{"formula": "cubic Ta-Mn-Ru-Al compound TaMnRuAl", "sg": "F-43m", "case": "under biaxial strain of -0.5% in the (001) plane", "xc": "PBE", "density of states within about 0.2 eV of the Fermi energy [states/eV per atom]": 0.833, "average electron speed at the Fermi level [10⁵ m/s]": 2.108, "spin polarization P close to the Fermi level [%]": -88.67, "largest single-site spin moment (m_max) [μ_B]": 0.955, "energy relative to the unstrained structure [meV per atom]": 0.771, "average in-plane stress (σxx + σyy)/2 (tensile > 0) [GPa]": -1.826}
{"formula": "tetragonal Ga₂AlAs₃ (gallium aluminum arsenide)", "sg": "P-4m2", "case": "P-4m2 atomic arrangement with 44% mixed pairs", "xc": "PBE", "remark": "doubtful: it includes the strain energy of another functional's geometry", "E_form [eV per atom]": -0.39}
{"formula": "L10 FePd", "sg": "P4/mmm", "case": "at 1.5 GPa", "xc": "SCAN", "magnetization M [Bohr magnetons per atom]": 1.74, "experiment": "Fe0.5Pd0.5 (alloy, Fm-3m) at ambient pressure: saturation moment per atom = 1.604 μB"}
{"formula": "monoclinic Na-Zn-Ga compound NaZnGa₈", "sg": "C2/m", "xc": "LDA", "remark": "doubtful", "density of states within about 0.2 eV of the Fermi energy [states/eV per atom]": 0.284}
{"formula": "Sn2Ge3Se5", "sg": "C2/m", "xc": "PBE", "E_form [eV per atom]": -0.29}
{"formula": "monoclinic Ge₃SiO₈", "sg": "C2", "case": "ε_biax = +1.6% in the (010) plane, all other strains zero", "xc": "PBE", "remark": "without LO-TO splitting", "highest-frequency Γ mode without LO–TO splitting [1/cm]": 1032}
{"formula": "Ni2MnGa", "sg": "Fm-3m", "case": "+4.5% biaxial strain in the (111) plane", "xc": "rev-vdW-DF2", "density of states within about 0.2 eV of the Fermi energy [states/eV per atom]": 0.700, "average electron speed at the Fermi level [10⁵ m/s]": 4.173, "spin polarization P close to the Fermi level [%]": -32.16, "largest single-site spin moment (m_max) [μ_B]": 3.364, "experiment": "unstrained Ni2MnGa (L2_1, Fm-3m): ordered moment = 2.74 μB (for Mn, extrapolated to 0 K, polarised neutron scattering)"}
{"formula": "CdZn5O6", "sg": "P-4m2", "xc": "PBE", "E_form [eV per atom]": -1.35}
{"formula": "NaBiS2", "sg": "I41/amd", "case": "-1% biaxial strain in the (001) plane", "xc": "LAK", "computed band gap [eV]": 1.31, "experiment": "NaBiS2 (alloy, Fm-3m): band gap = 1.4 eV (nanostructure, optical absorption)"}
{"formula": "orthorhombic Zr-Ga-Bi compound Zr₂GaBi", "sg": "Amm2", "case": "under +1.5% shear between [001] and [010]", "xc": "PET-MAD-S 1.6 (machine-learned potential)", "energy relative to the unstrained structure [meV per atom]": 0.666, "shear stress τ [GPa]": 0.573}
{"formula": "rock-salt titanium mononitride", "case": "ε_biax = +3% in the (110) plane, all other strains zero", "xc": "GFN1-xTB (tight binding)", "remark": "without LO-TO splitting", "highest-frequency Γ mode without LO–TO splitting [1/cm]": 248}
{"formula": "rhombohedral Ag₄Bi₄Se₇S", "sg": "R3m", "xc": "PBEsol", "remark": "doubtful: the gap is so narrow that the bands may be crossed or inverted", "computed band gap [eV]": 0.09}
{"formula": "cubic stannic oxide", "sg": "Pa-3", "xc": "GW (G0W0 from PBE)", "computed band gap [eV]": 1.17, "experiment": "SnO2 (rutile, P42/mnm): band gap = 3.7 eV (0 K)"}
{"formula": "zinc-blende cadmium(II) selenide", "sg": "F-43m", "case": "-3% axial strain in the [001] direction", "xc": "PET-OMat-S (machine-learned potential)", "lowest zone-center optical phonon frequency (negative if imaginary) [1/cm]": 154.0}
{"formula": "spinel cadmium orthostannate", "xc": "PBE", "remark": "doubtful: it includes the strain energy of another functional's geometry", "E_form [eV per atom]": -1.30}
{"formula": "hexagonal Cs₂Zn₂Cl₃Br₃", "sg": "P-6m2", "case": "under biaxial strain of +2.4% in the (10-10) plane", "xc": "PBEsol", "computed band gap [eV]": 3.27}
{"formula": "rhombohedral bismuth triselenide", "sg": "R-3m", "case": "under biaxial strain of -0.8% in the (0001) plane", "xc": "PBEsol+D3(BJ)", "atomic volume [A^3/atom]": 26.4, "experiment": "unstrained Bi2Se3 (R-3m): volume = 28.38 Å³/atom (diffraction)"}
{"formula": "2H-carborundum", "case": "under biaxial strain of +0.8% in the (10-10) plane", "xc": "GFN1-xTB (tight binding)", "atomic volume [A^3/atom]": 11.5, "experiment": "unstrained SiC (P63mc): volume = 10.34 Å³/atom (diffraction)"}
{"formula": "trigonal VSnS₂Se₂", "sg": "P3m1", "xc": "rev-vdW-DF2", "E_form [eV per atom]": -0.55}
{"formula": "VWSe₄ (vanadium tungsten selenide)", "case": "2D form, biaxial in-plane strain ε = +2%", "xc": "PBEsol", "magnetization M [Bohr magnetons per atom]": 0.00}
{"formula": "HfPtSi", "sg": "F-43m", "case": "+3% uniaxial strain along [001], other dimensions held", "xc": "PBE", "mean NN distance [Å]": 2.671, "min. Si–1NN distance [Å]": 2.671, "longest Si bond length in the first coordination shell [Å]": 2.671}
{"formula": "monoclinic Ga₇N₂P₃As₂", "sg": "Cm", "xc": "LDA", "E_form [eV per atom]": -0.34}
{"formula": "orthorhombic Ba₂OI₂", "sg": "Cmmm", "case": "-2% axial strain in the [010] direction", "xc": "PET-MAD-S 1.6 (machine-learned potential)", "atomic volume [A^3/atom]": 34.5}
{"formula": "tetragonal RbCuMnS₂ (rubidium copper manganese sulfide)", "sg": "I-4m2", "case": "ε_biax = +1% in the (100) plane, all other strains zero", "xc": "PBEsol", "magnetization M [Bohr magnetons per atom]": 0.00}
{"formula": "rhombohedral In₂TeSe", "sg": "R3m", "case": "P = 8 GPa", "xc": "PBE0@PBE", "computed minimum direct energy gap [eV]": 1.538}
{"formula": "trigonal Sn₅SiGe₆", "sg": "P31m", "case": "under +3% shear between [1-100] and [11-20]", "xc": "GFN1-xTB (tight binding)", "energy relative to the unstrained structure [meV per atom]": 2.028, "shear stress τ [GPa]": 0.768}
{"formula": "HfZr₂Se₆ (hafnium zirconium selenide)", "case": "2D form", "xc": "PBEsol", "lattice parameter a [Å]": 6.458, "mean NN distance [Å]": 2.659, "thickness d from the bottommost to the topmost atom [Å]": 3.155}
{"formula": "tetragonal Ta₂NbC₃ (tantalum niobium carbide)", "sg": "I4/mmm", "xc": "PET-OMat-S (machine-learned potential)", "compression modulus [GPa]": 304}
{"formula": "spinel trisilicon tetranitride", "xc": "BLYP", "remark": "doubtful: it includes the strain energy of another functional's geometry", "relative total energy (P63/m phase taken as zero) [meV per atom]": 271.5}
{"formula": "orthorhombic zirconium titanate", "sg": "Pmn2₁", "case": "under biaxial strain of -2% in the (001) plane", "xc": "rigid-ion Morse (force field)", "energy relative to the unstrained structure [meV per atom]": 4.316, "average in-plane stress (σxx + σyy)/2 (tensile > 0) [GPa]": -1.138}
{"formula": "hexagonal HfTi₃AlN₃ (hafnium titanium aluminum nitride)", "sg": "P-6m2", "xc": "optB88-vdW", "density of states within about 0.4 eV of the Fermi energy [states/eV per atom]": 0.307}
{"formula": "cubic CaMgFeH₆ (calcium magnesium iron hydride)", "sg": "F-43m", "case": "under biaxial strain of -1.5% in the (110) plane", "xc": "SevenNet-0 (machine-learned potential)", "remark": "without LO-TO splitting", "highest-frequency Γ mode without LO–TO splitting [1/cm]": 2011}